C1 Ge3 Si3 Zr1 (No. 25)
functional: PBE
computed bandgap: 0.0 eV

Cl2 Cs1 I1 Ti1 (No. 123)
functional: LDA (VWN)
computed bandgap: 0.0 eV

Bi2O3 (bismuth oxide) (No. 164)
functional: r²SCAN
computed bandgap: 1.5 eV
observed: Bi2O3 (P21/c): band gap 2.8 eV (approximate)

SnO (tin monoxide) (No. 36)
functional: PBEsol+D3(BJ)
computed bandgap: 1.1 eV
observed: SnO (P4/nmm): band gap 0.7 eV (indirect, approximate)

Ge1 Li4 O10 Si1 Ti2 (No. 115), under biaxial strain of +1.2% in the (001) plane
functional: PBE
computed bandgap: 3.4 eV

In6PNAs2Sb2 (Cm), +2.4% shear strain between [100] and [010]
functional: HSE06
computed bandgap: 0.0 eV

MgCO3 (magnesium carbonate) (No. 167), lattice parameters set to MgSiO3 values
functional: r2SCAN+rVV10
computed bandgap: 5.9 eV

baddeleyite-type TiO2 (P21/c)
functional: HSE06
computed bandgap: 3.8 eV
observed: TiO2 (anatase, I41/amd): band gap 3.2 eV

Cd1 Ni1 Te4 Ti1, sheet, +1% in-plane biaxial strain
functional: PBEsol
computed bandgap: 0.0 eV

Hf3SnS8 (P-3m1)
functional: HSE06@PBE
computed bandgap: 1.7 eV

Al2 Cu2 Se3 Te1 (No. 5)
functional: HSE06
computed bandgap: 2.0 eV

Cu2 Ga1 In1 O4 (No. 164), +2.4% (0001) biaxial strain, out-of-plane dimension fixed
functional: RPBE
computed bandgap: 0.4 eV

ordered WS1.75Se0.25 (No. 156)
functional: GFN1-xTB (tight binding)
computed bandgap: 1.2 eV

Mo1 Pt4 Ti1 (No. 216)
functional: PBEsol
computed bandgap: 0.0 eV

Ag1 Mo1 (No. 65)
functional: PBEsol
computed bandgap: 0.0 eV

HfTi2GeO8 (Cm)
functional: HSEsol
computed bandgap: 3.9 eV

Cl6 Cs4 Zn1 (No. 229), at 4.5 GPa
functional: PBE0@PBE
computed bandgap: 6.2 eV

In4As3Sb (Cm)
functional: RPBE+D3
computed bandgap: 0.0 eV

Mn3TeO6 (manganese orthotellurate) (No. 148)
functional: PBE+U
remark: not the ground state
computed bandgap: 0.5 eV
observed: band gap 2.6 eV (powder, UV-vis diffuse reflectance)

GaAlSb2 (P-4m2)
functional: r2SCAN+rVV10
computed bandgap: 0.7 eV

stannite-type Cu2FeGeSe4
functional: r2SCAN+rVV10
computed bandgap: 0.2 eV

CdS (cadmium sulfide) (No. 186), +1.5% axial strain in the [0001] direction
functional: HSE06@PBE
computed bandgap: 2.0 eV
observed: unstrained CdS (wurtzite, zincblende): band gap 2.42 eV (300 K, direct)

C4 Nb1 Si3 (No. 156)
functional: WC
computed bandgap: 0.0 eV

O3 Pb1 Zr2 (No. 187)
functional: r²SCAN
computed bandgap: 0.0 eV

WS2 (tungsten disulfide) (No. 194), under biaxial strain of +1.6% in the (0001) plane
functional: PBEsol0
computed bandgap: 2.0 eV
observed: unstrained WS2 (2H, P63/mmc): band gap 1.35 eV (bulk)

Rb12IClBr10 (C2/m), at 1.5 GPa
functional: HSE06@PBE
computed bandgap: 5.0 eV

GaN (gallium nitride) (No. 194)
functional: PBE
computed bandgap: 1.1 eV
observed: GaN (wurtzite, P63mc): band gap 3.42 eV (300 K)

Cl6 Cs2 Li1 Lu1 (No. 166)
functional: HSE06
computed bandgap: 6.8 eV

ordered Mg3P0.5As1.5 (No. 166)
functional: LDA
computed bandgap: 0.5 eV

ordered Ge0.75Si0.25 (No. 187), +1% axial strain in the [0001] direction
functional: LDA
remark: doubtful: the gap is so narrow that the bands may be crossed or inverted
computed bandgap: 0.1 eV

L12 Fe3Pt (Pm-3m), -2.4% biaxial strain in the (001) plane
functional: PBEsol
computed bandgap: 0.0 eV

Ag2S (silver sulfide) (No. 63), -1.5% (001) biaxial strain, out-of-plane dimension fixed
functional: HSE06
computed bandgap: 2.2 eV
observed: unstrained Ag2S (P21/c): band gap 1.0 eV (diffuse reflectance spectroscopy)